DFT results

- cubic diamond (carbon): PET-MAD-S 1.6 (machine-learned potential) volume 6 Å³ per atom; vs observed: volume = 5.67 Å³/atom (diffraction)
- alpha-MnTe (P63/mmc), -4.5% uniaxial strain along [0001], other dimensions held: DFT (PBE) mean distance to the nearest neighbour 2.823 Å, shortest distance from Mn to its first shell of neighbours 2.823 Å, longest distance from Mn to its first shell of neighbours 3.078 Å
- Ba4FeVO8 (Cmmm): PBE+U magnetic moment 0.0 μB per atom
- ZrTiSi4 (F222): PBE+rVV10L (remark: doubtful: it includes the strain energy of another functional's geometry) formation energy -0.6 eV per atom
- Mg2ZnO3 (P-3m1), under biaxial strain of +3% in the (0001) plane: HSE03 computed smallest direct gap 4.460 eV
- h-BN (P63/mmc), +2% biaxial strain in the (0001) plane: BLYP (remark: doubtful) hole mass (harmonic mean over directions) 0.999 m_e
- Sn3P4 (P63/m): PET-MAD-S 1.6 (machine-learned potential) lowest optical phonon at the zone centre (negative if imaginary) -91.10 cm⁻¹
- Ca2TiBiO6 (Fm-3m), on the lattice of Sr2TiBiO6: DFT (PBEsol) mean distance to the nearest neighbour 2.158 Å, mean distance from the Ca site to its 12 nearest neighbours 2.905 Å
- SiPH6F, sheet: DFT (PBEsol) (remark: doubtful) electron affinity 2.4 eV
- Y3Si6N11 (P4bm), -1.5% biaxial strain in the (110) plane: DFT (PBEsol) strain normal to the (110) plane 0.522 %
- thiospinel CuV2S4, at 3 gigapascals: vdW-DF-cx (remark: doubtful: the run may have ended in a false, metastable or unconverged electronic or spin state) magnetic moment 0.3 μB per atom
- AuAgZn2 (Fm-3m): DFT (PBE) lattice constant a 6.363 Å, density 11.23 g/cm³, mean distance to the nearest neighbour 2.755 Å; vs observed: a = 6.296 Å (L2_1 Cu2MnAl type, slow cooled to room temperature)
- L10 PdZn (P4/mmm): DFT (r2SCAN) lowest optical phonon at the zone centre (negative if imaginary) 174.1 cm⁻¹
- wurtzite GaN (P63mc): PBEsol0 computed band gap 3.4 eV; vs observed: band gap = 3.45 eV (hexagonal)
- cubic magnesium germanide: DFT (r2SCAN) lattice constant a 6.355 Å, density 3.138 g/cm³, mean distance to the nearest neighbour 2.752 Å, shortest distance from Mg to its first shell of neighbours 2.752 Å, longest distance from Mg to its first shell of neighbours 2.752 Å; vs observed: a = 6.38 Å (300 K), density = 3.086 g/cm³
- L10 PdPt (P4/mmm): DFT (PBEsol) density 17.01 g/cm³, mean distance to the nearest neighbour 2.750 Å, lattice constant a 2.753 Å, lattice constant c 3.883 Å, mean distance from the Pt site to its 12 nearest neighbours 2.751 Å
- SnGe3Te4 (C2/m): LAK computed band gap 0.0 eV
- hcp sodium: DFT (PBE) density of states within about 0.2 eV of the Fermi level 0.463 states/eV per atom, mean Fermi velocity 10.31 10⁵ m/s
- Ba2CaOsO6 (Fm-3m), +2.25% biaxial strain in the (111) plane, other dimensions held: revPBE magnetic moment 0.2 μB per atom
- sulphur (P3221), under biaxial strain of -0.75% in the (0001) plane: r²SCAN+D3(BJ) volume 23 Å³ per atom; vs observed: unstrained S (Fddd): volume = 25.76 Å³/atom (298 K, diffraction)
- Ca2CrReO6 (Fm-3m): revTPSS (remark: doubtful) computed band gap 0.0 eV
- rock-salt quicklime: DFT (r2SCAN) shear modulus (Hill average) 82.11 GPa, Young's modulus (Hill average) 199.7 GPa, elastic constant C11 234.6 GPa, elastic constant C12 58.39 GPa, elastic constant C44 78.35 GPa; vs observed: shear modulus = 81 GPa, Young's modulus = 200 GPa (ceramic), C11 = 224 GPa (cubic), C12 = 57.67 GPa (single crystal, 300 K, resonant ultrasound spectroscopy), C44 = 80.6 GPa (cubic)
- ordered Sn0.5Si0.5O2 (Cmmm), under biaxial strain of -2% in the (001) plane: PET-OMat-S (machine-learned potential) energy relative to the unstrained cell 10.20 meV/atom, mean in-plane stress, positive in tension -8.301 GPa
- Ta3Zr3Sb2 (Pmm2), on the lattice of Ta3Nb3Sb2: WC density of states within about 0.2 eV of the Fermi level 1.158 states/eV per atom